Simulation summary

| formula | space group | case | method | remark | result | experiment |
|---|---|---|---|---|---|---|
| In2SnSi3O11 | P1 | - | HSE06+D3(BJ) | - | calculated E_g 4.0 eV | - |
| orthorhombic KRb3Li4Te4 (potassium rubidium lithium telluride) | Amm2 | - | TASK | - | calculated E_g 4.8 eV | - |
| hexagonal intermetallic NbIrCo | P63/mmc | - | LDA | - | density of states within about 0.2 eV of the Fermi energy 0.780 states/eV per atom | - |
| SrTa2O6 | P-31m | +1.2% biaxial strain in the (10-10) plane | HSE06 | - | volume per atom 15 Å3/atom | unstrained SrTa2O6 (Pnma): volume 13.12 Å³/atom (diffraction) |
| orthorhombic HfZr2Pt4Ge4 (hafnium zirconium platinum germanide) | Immm | - | PET-OMat-S (machine-learned potential) | - | volume per atom 17 Å3/atom | - |
| monoclinic intermetallic RuCuAl4 | C2/m | - | revTPSS | doubtful: it includes the strain energy of another functional's geometry | E_form -0.4 eV/atom | - |
| Sc2V2O7 | C2/m | spins ferromagnetic | HSEsol | - | magnetic moment 0.2 μB per atom | - |
| trigonal Sb3Ga3N5As | P3m1 | 3 GPa | rev-vdW-DF2 | - | volume per atom 16 Å3/atom | - |
| tetragonal Sc5Ag4Si (scandium silver silicide) | P4/mmm | - | r2SCAN | - | calculated E_g 0.0 eV | - |
| tetragonal intermetallic FeTi2Ga2 | P4/mbm | +1.5% (001) biaxial strain | OFR2 | - | magnetic moment 0.2 μB per atom | - |
| Ru2RhNi2Ga5 | R-3m | - | r2SCAN | - | volume per atom 13 Å3/atom | - |
| MnRh2Al4 | P4/mmm | - | PBEsol | - | density of states within about 0.4 eV of the Fermi energy 0.507 states/eV per atom; arithmetic mean of the Voigt and Reuss shear moduli 70.59 GPa; E_Hill 184.5 GPa; C11 283.4 GPa; C12 69.99 GPa; C13 123.9 GPa | - |
| rhombohedral FeCoF6 (iron cobalt fluoride) | R-3 | - | HSE06 | - | magnetic moment 0.1 μB per atom | - |
| triclinic intermetallic Y2Au2ZnHg2 | P-1 | P-1 configuration, 25% heteroatomic pairs | PET-MAD-S 1.6 (machine-learned potential) | doubtful: a label or description may not fit the structure that was computed | total-energy difference E − E(ordered Cm) 11.19 meV atom⁻¹ | - |
| SiGe9 | I-4m2 | - | MACE-MPA-0 (machine-learned potential) | - | volume per atom 23 Å3/atom | - |
| monoclinic C8H8BrNS2 | P21 | - | rVV10 | - | volume per atom 12 Å3/atom | - |
| Si4Ge3Sn | Pmm2 | - | r2SCAN | - | lowest ω_opt(Γ) (< 0 if imaginary) 78.03 cm⁻¹ | - |
| monoclinic intermetallic Mo2Ir3Co3 | Pm | +1% [100] uniaxial strain | PET-OMat-S (machine-learned potential) | - | elastic strain energy 1.521 meV atom⁻¹; uniaxial tensile stress (negative in compression) 3.587 GPa | - |
| hexagonal RbTlSc2S4 (rubidium thallium scandium sulfide) | P-6m2 | - | PBEsol | - | C33 108.6 GPa; C44 31.04 GPa; ν_H 0.255; polycrystalline longitudinal elastic wave velocity v_l 4.587 km/s; aggregate shear-wave velocity V_S 2.630 km/s; Debye temperature from elastic constants 306.9 K | - |
| monoclinic intermetallic CoAg3Cu2 | C2/m | 120° magnetic spiral | PBEsol | doubtful | energy referenced to the solution from a parallel initial spin alignment 74.17 meV per Co atom | - |
| monoclinic YBiC3N6 | Cm | - | LAK | - | calculated lowest direct bandgap 2.888 eV | - |
| tetragonal intermetallic Zr4NiGa | P4/mcc | - | PET-OMat-S (machine-learned potential) | without LO-TO splitting | highest Γ-point phonon frequency 232 cm⁻¹ | - |
| tetragonal intermetallic Au7Cu | I4/mmm | - | r2SCAN | - | C44 27.38 GPa; ν_H 0.435; polycrystalline longitudinal elastic wave velocity v_l 3.193 km/s; aggregate shear-wave velocity V_S 1.086 km/s; Debye temperature from elastic constants 143.4 K | - |
| monoclinic Rb2K2AgAuP2 | Pm | +0.75% (010) biaxial strain | HSE06 | - | calculated lowest direct bandgap 1.729 eV; elastic strain energy 0.416 meV atom⁻¹; mean in-plane normal stress in the tension-positive convention 0.315 GPa | - |